First-principles data

hybrid DFT (HSE06) predicts that YMoPb in #129 has a volume of 22.9 Å³ per atom.
PET-OMAD-S+D3(BJ) (machine-learned potential) predicts that Cd3Zn2STe4 in R3m has a volume of 28.6 Å³ per atom.
r2SCAN+rVV10 predicts that FeC₂N₂S₂ in #12 (remark: not the ground state) has a volume of 16.4 Å³ per atom. As measured, it has a volume of 16.92 Å³/atom (10 K, diffraction).
DFT (r2SCAN) gives AgGa₃As₂Te₂ in #115 a volume of 26.5 Å³ per atom.
DFT (PBEsol) predicts that rock-salt TlBr in #225 has a volume of 35.2 Å³ per atom. As measured, TlBr (Pm-3m) has a volume of 31.52 Å³/atom (diffraction).
HSE03 predicts that Hg2SiGeSe2 in Pc (remark: doubtful: it relaxed to a cell whose proportions differ from the given one's by over 8%) has a volume of 27.5 Å³ per atom.
TM predicts that BaSr3O3 in R3m has a volume of 27.6 Å³ per atom.
hybrid DFT (HSE06) gives Ga₂NSb in #26 (ε_[100] = +2.4%, uniaxial) a volume of 18.9 Å³ per atom.
PET-OMAD-S (machine-learned potential) gives CsO in Immm a volume of 25.1 Å³ per atom. In experiments on it, the volume is 26.11 Å³/atom (diffraction).
r2SCAN+SOC gives Ta₈Al in #139 (biaxial ε∥ = -1%, (001) plane) a volume of 17.7 Å³ per atom.
SCAN predicts that BeSe in #136 (ε_[001] = +2%, uniaxial) has a volume of 18.1 Å³ per atom.
r2SCAN+rVV10 gives Ag₂CuZn in #99 a volume of 14.6 Å³ per atom.
DFT (r2SCAN) predicts that NiAgIn₂ in #164 has a volume of 20.0 Å³ per atom.
PET-OMAD-S (machine-learned potential) predicts that ZrTi₂TaN₄ in #160 has a volume of 10.2 Å³ per atom.
DFT (r2SCAN) gives ScZrAu6 in P4/mmm a volume of 18.6 Å³ per atom.
r2SCAN+D3(BJ) gives LaAsO₄ in #141 a volume of 14.9 Å³ per atom.
HSE06+D3(BJ) predicts that SbAs5P6 in P31m (remark: doubtful: it relaxed to a cell whose proportions differ from the given one's by over 8%) has a volume of 20.9 Å³ per atom.
MACE-MPA-0 (machine-learned potential) gives ordered Cd₀.₂₅Hg₀.₂₅Zn₀.₅Se in #111 a volume of 27.0 Å³ per atom.
DFT (PBEsol) predicts that KLiBeTe2 in P3m1 has a volume of 26.4 Å³ per atom.
DFT (r2SCAN) predicts that Rb₂KAu₃As₂ in #166 (2 GPa) has a volume of 27.8 Å³ per atom.
DFT (r2SCAN) gives Ti₂Rh in #139 (biaxial ε∥ = +0.5%, (100) plane) a volume of 15.3 Å³ per atom.
CHGNet 0.3.0 (machine-learned potential) predicts that ordered In₀.₅Ga₀.₅N in #122 (biaxial ε∥ = +1%, (001) plane) has a volume of 13.7 Å³ per atom.
DFT (r2SCAN) predicts that scheelite-type LuVO₄ has a volume of 11.4 Å³ per atom. Measurements on LuVO4 (I41/amd) find a volume of 12.80 Å³/atom (298 K, diffraction).
r2SCAN+D3(BJ) predicts that LuScCF₂ in #12 has a volume of 13.7 Å³ per atom.
DFT (r2SCAN) predicts that InGa2AlP4 in P-42m (+0.5% biaxial strain in the (001) plane) has a volume of 21.7 Å³ per atom.
vdW-DF2 predicts that Li₅VO₅ in #12 has a volume of 9.3 Å³ per atom.
rev-vdW-DF2 predicts that SnTe in #63 (remark: doubtful: it relaxed to a cell whose proportions differ from the given one's by over 8%) has a volume of 37.6 Å³ per atom. As measured, SnTe (Fm-3m) has a volume of 31.11 Å³/atom (diffraction).
rVV10 gives Zr₃S₂Se₄ in #164 (biaxial ε∥ = -1%, (0001) plane) a volume of 24.8 Å³ per atom.
DFT (r2SCAN) gives ordered BaSe₀.₅Te₀.₅ in #123 a volume of 40.5 Å³ per atom.
DFT (PBEsol) gives CuGa₄AlTe₈ in #111 a volume of 29.3 Å³ per atom.
r2SCAN+D3(BJ) gives BaLuCuSe₃ in #63 a volume of 24.7 Å³ per atom.
rev-vdW-DF2 gives ordered AlTe₀.₂₅Se₀.₂₅S₀.₅ in #160 a volume of 24.9 Å³ per atom.